According to GGA-PBEsol, Zn2ScAl3O8 (R-3m) (+1.6% biaxial strain in the (0001) plane) has an ε⊥ (normal to the (0001) plane) of -0.938 %.

At the LDA level, ordered Ga₀.₅Al₀.₅N (P-6m2) shows a lowest Γ-point phonon frequency excluding acoustic modes (imaginary reported as negative) of -288.6 cm^-1 and an average electronic part of the relative permittivity of 5.391. Experimentally, Ga0.5Al0.5N (alloy, P63mc) has an electronic permittivity of 4.4 (film, in the basal plane, infrared ellipsometry).

At the r²SCAN level, trigonal NbLiO₃ shows a computed VBM–CBM gap of 3.94 eV. Experiment gives it a band gap of 4.0 eV (trigonal).

At the LDA level, PtS₂ (P-3m1) shows a lowest Γ-point phonon frequency excluding acoustic modes (imaginary reported as negative) of 293.0 cm^-1.

According to PET-OMAD-S (machine-learned potential), CuCa₂O₂Cl₂ (I4/mmm) (-2.4% biaxial strain parallel to (001)) has a volume of 15.4 Å³/atom. When unstrained CuCa2O2Cl2 (I4/mmm) is measured, the volume is 15.99 Å³/atom (diffraction).

According to GGA-PBE, YSc₂N₃ (Immm) has a ρ_calc of 4.838 g/cc, a mean nearest-neighbour (NN) spacing of 2.280 Å, an a of 3.283 Å, a cell length b of 4.676 Å, a lattice parameter c of 9.874 Å and an avg. NN distance at the Y site (6 neighbors) of 2.371 Å.

At the GGA-PBEsol level, HgCd₂BeSe₄ (Pmm2) shows a computed VBM–CBM gap of 0.40 eV.

At the PBE+D3(BJ) level, 1T-HfSe₂ (+1.5% biaxial strain parallel to (0001)) shows a lowest Γ-point phonon frequency excluding acoustic modes (imaginary reported as negative) of 99.80 cm^-1.

According to GGA-PBEsol, Co₂MnWP₂ (Pmn2₁) (+3% biaxial strain parallel to (100)) has a volume of 11.7 Å³/atom.

According to GGA-PBE, PdFe₇ (Cmmm) (uniaxially strained by +1% along [100]) has an a of 2.935 Å, a cell length b of 4.148 Å, a lattice parameter c of 16.17 Å, a ρ_calc of 8.391 g/cc, a mean nearest-neighbour (NN) spacing of 2.462 Å and a min. Pd–1NN distance of 2.541 Å.

According to PET-OMat-S (machine-learned potential), In₇N₂P₃As₂ (Imm2) has a shear modulus (VRH average) of 31.40 GPa, a VRH Young's modulus of 81.17 GPa, a Poisson's ratio (Hill) of 0.293, a HV (empirical estimate) of 4.741 GPa, a vL (polycrystal) of 4.478 km/s and an aggregate shear-wave velocity VS of 2.424 km/s.

At the GGA-PBEsol level, Ni2V2N (P4/mmm) shows a lowest Γ-point phonon frequency excluding acoustic modes (imaginary reported as negative) of 76.52 cm^-1.

At the LDA level, Fe2Pt2PdNi (Cm) (+3.6% uniaxial strain along [100]) shows a net spin moment of 1.19 Bohr magnetons per atom.

At the r²SCAN level, HfLaNO₂ (Pmma) (P = 12 GPa) shows a distance from oxygen to the furthest atom in its first coordination sphere of 2.097 Å and a volume change of -5.504 %.

According to MACE-MPA-0 (machine-learned potential), SnPbO₃ (Pm-3m) (lattice parameters set to PbTiO₃ values) (remark: without LO-TO splitting) has a highest Γ-point phonon frequency of 802 cm^-1.

According to PET-OMAD-S (machine-learned potential), MoB2 (P63/mmc) has an elastic stiffness constant C44 of 216.7 GPa.

At the GGA-PBEsol level, ordered In₀.₇₅Ga₀.₂₅P₀.₂₅Sb₀.₅As₀.₂₅ (Pmm2) (-3% strain along [001], no Poisson relaxation) (remark: without LO-TO splitting) shows a highest Γ-point phonon frequency of 312 cm^-1.

According to PET-OMat-S (machine-learned potential), FeSi (P6/mmm) has a volume of 13.0 Å³/atom.

According to HSE06@PBE, Br₂Cl₃F₃ (Cm) (+2.25% (001) biaxial strain, out-of-plane dimension fixed) has a computed direct band gap of 3.168 eV.

According to LAK, MnRh2Lu (Fm-3m) has an average DOS within approximately ±0.2 eV of the Fermi level of 0.355 states/eV per atom, a ⟨vF⟩ of 4.647 10⁵ m/s, a degree of spin polarisation around EF of 29.50 % and a largest atomic spin magnetic moment of 3.978 μB.

At the GGA-PBEsol level, ordered Hf₀.₅Zr₀.₅GeO₄ (P2) (+3.38% shear deformation between [010] and [001]) shows a me* of 0.47 m₀.

At the HSE level, cubic BaZrO3 (Pm-3m) (at 4 GPa) shows a computed direct band gap of 5.031 eV. In experiments on BaZrO3 (cubic perovskite, Pm-3m) at ambient pressure, the smallest direct gap is 4.89 eV (UV-visible transmittance).

At the GGA-PBE level, ordered In₁.₅Al₀.₅O₃ (R3) (remark: doubtful) shows a reciprocal of the direction-averaged inverse hole effective mass of 1.681 m₀.

At the GGA-PBEsol level, CaSnHf2O6 (P4/mmm) (remark: doubtful) shows a reciprocal of the direction-averaged inverse hole effective mass of 1.517 m₀.

According to MACE-MPA-0 (machine-learned potential), TiSiO₄ (F-43m) (remark: without LO-TO splitting) has a highest Γ-point phonon frequency of 1008 cm^-1.

According to LDA (VWN), VTiTa₂C₄ (P2/m) has a computed VBM–CBM gap of 0.00 eV.

According to GGA-PBEsol, NbWCN (Pmm2) (-3% biaxial strain in the (010) plane) has a volume of 10.1 Å³/atom.

According to GW (G0W0 from PBE), Mg₃PAs (Pmm2) (+3% biaxial strain parallel to (001)) has a computed VBM–CBM gap of 1.81 eV.

According to PBE+D3(BJ), Sb₂Te₃ (R-3m) (+4.5% strain along [11-20], no Poisson relaxation) has a mean nearest-neighbour (NN) spacing of 3.038 Å, a min. Te–1NN distance of 3.007 Å and a distance from tellurium to the furthest atom in its first coordination sphere of 3.196 Å.

According to PBE+U, VLiK₃O₄ (C2/c) has an a of 10.79 Å, a cell length b of 9.613 Å, a lattice parameter c of 6.015 Å and a lattice angle β of the conventional cell of 104.5 deg.

According to GGA-PBEsol, AgCo (Pm-3m) has an E_form of 0.57 eV/atom.

According to MACE-MPA-0 (machine-learned potential), ordered PdGe₀.₅Si₀.₅ (P2₁/m) has a volume of 15.5 Å³/atom.